Relaxed structures from a DFT study of Er on Ga's site in ZnInGaO4 (R3m)

They can include metastable forms and reference structures, such as a clean host or a free molecule. Learned potentials proposed many of the starting structures, and made any amorphous part.

A periodic cell (ErGa8In9O36Zn9, charge +2), relaxed in r2SCAN with forces of up to 0.36 eV/Å left:
63
Lattice="-4.966 -8.6013 0 4.966 -8.6013 0 -1.6553 -4.7785 8.5883" pbc="T T T"
Zn -1.686 -14.321 0.082
Zn 1.682 -8.672 0.061
Zn -0.018 -0.078 0.071
O 0.058 -3.869 0.317
O 1.709 -12.44 0.357
O -0.016 -15.331 0.506
O -0.037 -9.538 0.537
O -1.627 -6.713 0.546
O -1.657 -12.398 0.573
O -3.289 -9.609 0.563
O 1.63 -6.733 0.574
O 3.303 -9.793 0.761
Ga 0.317 -3.961 2.109
O 0.03 -17.186 2.466
Ga -0.003 -15.303 2.518
O 1.658 -14.446 2.474
O -1.645 -14.337 2.452
Ga -1.598 -12.427 2.542
Er 1.829 -12.376 2.532
O -0.03 -11.417 2.483
Ga -3.296 -9.573 2.509
Ga -0.024 -9.534 2.514
O 1.672 -8.618 2.508
Ga -1.637 -6.728 2.5
Ga 1.674 -6.713 2.53
O -3.254 -11.51 2.614
O -1.664 -8.605 2.55
O 0.029 -5.712 2.551
Ga 3.377 -9.462 2.665
O -1.036 -2.968 2.964
O -0.437 -3.5 4.282
O -3.369 -9.541 4.439
O -1.667 -6.63 4.441
O -1.709 -18.167 4.532
O -3.328 -15.256 4.459
O -0.036 -15.281 4.466
O -1.639 -12.447 4.49
O 0.002 -9.568 4.462
O 1.653 -12.37 4.674
In -3.327 -11.42 5.445
In -1.668 -8.597 5.446
In 1.616 -8.573 5.53
In -0.057 -5.755 5.518
In -0.038 -17.186 5.573
In -1.678 -14.325 5.566
In 1.614 -14.321 5.563
In -0.038 -11.459 5.62
In 3.187 -11.419 5.895
O -3.454 -13.295 6.491
O -1.715 -10.493 6.537
O -3.301 -7.636 6.511
O -0.042 -7.63 6.531
O -1.704 -16.223 6.599
O -4.952 -10.535 6.589
O -0.033 -13.403 6.684
O 1.54 -10.409 6.711
O -1.649 -4.824 6.675
Zn -4.85 -16.219 8.429
Zn -1.646 -10.65 8.446
Zn -3.281 -7.7 8.405
Zn -3.332 -13.383 8.507
Zn -1.653 -16.235 8.561
Zn -4.96 -10.571 8.561

A periodic cell (ErGa8In9O36Zn9, charge +2), relaxed in HSE06 with forces of up to 0.17 eV/Å left:
63
Lattice="-4.966 -8.6013 0 4.966 -8.6013 0 -1.6553 -4.7785 8.5883" pbc="T T T"
Zn 1.658 -8.662 0.047
Zn -1.674 -14.328 0.068
Zn -0.009 -0.065 0.063
O 0.045 -3.856 0.326
O 1.712 -12.428 0.359
O -0.007 -15.327 0.516
O -0.04 -9.549 0.542
O -1.624 -6.713 0.545
O -1.644 -12.415 0.57
O -3.294 -9.604 0.57
O 1.647 -6.728 0.578
O 3.304 -9.767 0.76
Ga 0.304 -3.961 2.111
O 0.034 -17.182 2.488
Ga 0.006 -15.301 2.522
O 1.667 -14.454 2.478
O -1.639 -14.34 2.478
Ga -1.605 -12.429 2.543
Er 1.826 -12.371 2.539
O -0.048 -11.413 2.502
Ga -3.299 -9.58 2.517
Ga -0.034 -9.538 2.52
O -1.668 -8.606 2.545
O 1.656 -8.608 2.51
Ga -1.635 -6.732 2.504
Ga 1.673 -6.708 2.538
O 0.035 -5.717 2.53
O -3.251 -11.518 2.573
Ga 3.366 -9.432 2.649
O -1.03 -2.993 2.999
O -0.466 -3.475 4.26
O -3.356 -9.561 4.445
O -1.652 -6.637 4.449
O -1.712 -18.155 4.51
O -3.337 -15.254 4.469
O -0.027 -15.279 4.472
O -1.658 -12.439 4.5
O -0.002 -9.564 4.471
O 1.64 -12.383 4.689
In -1.665 -8.6 5.448
In -0.035 -17.189 5.545
In -1.675 -14.326 5.544
In -3.312 -11.414 5.485
In 1.616 -8.58 5.522
In -0.058 -5.784 5.55
In 1.617 -14.333 5.563
In -0.045 -11.458 5.617
In 3.19 -11.422 5.874
O -3.455 -13.302 6.487
O -1.703 -10.493 6.548
O -3.3 -7.645 6.496
O -0.033 -7.646 6.544
O -1.699 -16.228 6.572
O -4.959 -10.531 6.575
O -0.037 -13.407 6.666
O 1.555 -10.42 6.69
O -1.648 -4.822 6.661
Zn -3.284 -7.679 8.394
Zn -4.85 -16.225 8.453
Zn -1.66 -16.238 8.539
Zn -3.333 -13.383 8.517
Zn -1.636 -10.637 8.466
Zn -4.953 -10.561 8.556

A periodic cell (ErGa8In9O36Zn9, charge +2), relaxed in DD-RSH-CAM with forces of up to 0.18 eV/Å left:
63
Lattice="-4.966 -8.6013 0 4.966 -8.6013 0 -1.6553 -4.7785 8.5883" pbc="T T T"
Zn -1.671 -14.327 0.07
Zn -4.964 -8.657 0.067
Zn 1.649 -8.653 0.052
O 1.713 -12.427 0.37
O 0.037 -3.85 0.353
O -0.006 -15.324 0.528
O -1.646 -12.417 0.575
O -3.292 -9.602 0.579
O -0.036 -9.548 0.552
O -1.622 -6.715 0.551
O 1.65 -6.721 0.585
O 3.307 -9.752 0.759
Ga 0.287 -3.955 2.135
O 0.036 -17.182 2.491
Ga 0.009 -15.304 2.524
O 1.671 -14.47 2.477
O -1.637 -14.34 2.482
Ga -1.615 -12.427 2.542
Er 1.804 -12.383 2.545
O -0.064 -11.408 2.501
Ga -3.297 -9.582 2.52
Ga -0.035 -9.538 2.522
O -1.666 -8.607 2.544
O 1.653 -8.602 2.507
Ga -1.633 -6.736 2.508
Ga 1.672 -6.704 2.539
O 0.036 -5.718 2.521
O -3.256 -11.52 2.561
Ga 3.364 -9.42 2.639
O -1.055 -2.988 2.984
O -0.488 -3.463 4.23
O -3.346 -9.569 4.445
O -1.708 -18.144 4.499
O -3.336 -15.258 4.469
O -0.022 -15.28 4.47
O -1.66 -12.437 4.499
O 0.001 -9.565 4.471
O -1.643 -6.643 4.452
O 1.634 -12.392 4.696
In -1.659 -8.603 5.443
In -0.031 -17.191 5.534
In -1.67 -14.328 5.531
In -3.297 -11.409 5.5
In 1.621 -8.585 5.519
In 1.621 -14.339 5.567
In -0.043 -11.46 5.618
In -0.055 -5.803 5.563
In 3.193 -11.424 5.852
O -3.454 -13.304 6.474
O -3.297 -7.65 6.489
O -0.027 -7.658 6.546
O -1.695 -16.229 6.559
O -4.96 -10.535 6.561
O -1.692 -10.492 6.551
O -1.64 -4.82 6.648
O -0.039 -13.41 6.657
O 1.568 -10.427 6.679
Zn -3.287 -7.672 8.393
Zn -4.863 -16.233 8.467
Zn -1.663 -16.236 8.538
Zn -3.33 -13.384 8.528
Zn -1.637 -10.621 8.481
Zn -4.951 -10.56 8.555

A periodic cell (ErGa8In9O36Zn9, charge +1, net moment 1 μB), relaxed in DD-RSH-CAM with forces of up to 0.20 eV/Å left:
63
Lattice="-4.966 -8.6013 0 4.966 -8.6013 0 -1.6553 -4.7785 8.5883" pbc="T T T"
Zn 1.646 -8.598 0.009
Zn 3.29 -5.733 0.004
Zn -0.004 -0.034 0.003
O 1.652 -12.499 0.247
Zn -3.293 -5.871 0.165
O -0.046 -15.33 0.548
O -1.674 -12.426 0.54
O 0.018 -3.823 0.55
O -3.296 -9.56 0.584
O 0.002 -9.556 0.559
O 3.296 -9.57 0.555
O -1.584 -6.731 0.578
O 1.638 -6.687 0.589
O 1.66 -14.554 2.414
O 0.005 -17.214 2.532
Ga -0.037 -15.344 2.527
O -1.649 -14.33 2.494
Ga -1.692 -12.42 2.496
Er 1.654 -12.428 2.476
O -0.159 -11.372 2.471
O 3.476 -11.377 2.509
Ga -3.305 -9.557 2.528
Ga -0.024 -9.52 2.527
Ga 3.336 -9.522 2.53
O 1.664 -8.603 2.528
Ga 1.653 -6.677 2.532
Ga 0.054 -3.792 2.52
O -3.301 -11.463 2.556
O -1.659 -8.61 2.567
Ga -1.607 -6.738 2.557
O 0 -5.685 2.56
O -1.645 -18.166 4.509
O -3.314 -15.267 4.466
O 0.008 -15.247 4.463
O -1.604 -12.446 4.461
O -3.335 -9.57 4.496
O 0.013 -9.561 4.49
O -1.649 -6.653 4.49
O 1.629 -12.443 4.644
O -4.966 -12.332 4.563
In -0.002 -17.136 5.467
In -1.656 -14.324 5.532
In -3.208 -11.493 5.451
In -1.642 -8.588 5.512
In 1.645 -8.583 5.522
In 0.006 -5.709 5.548
In 1.659 -14.341 5.63
In -0.014 -11.452 5.62
In 3.249 -11.467 5.577
O -1.659 -16.232 6.534
O -3.305 -7.656 6.545
O -0.027 -13.385 6.621
O -3.304 -13.344 6.573
O -1.677 -10.497 6.581
O 1.649 -10.478 6.613
O -0.004 -7.622 6.57
O -1.632 -4.767 6.617
O -4.978 -10.494 6.658
Zn -1.703 -16.229 8.502
Zn -3.269 -7.643 8.513
Zn 0 -7.639 8.544
Zn -3.294 -13.398 8.553
Zn -1.646 -10.502 8.571
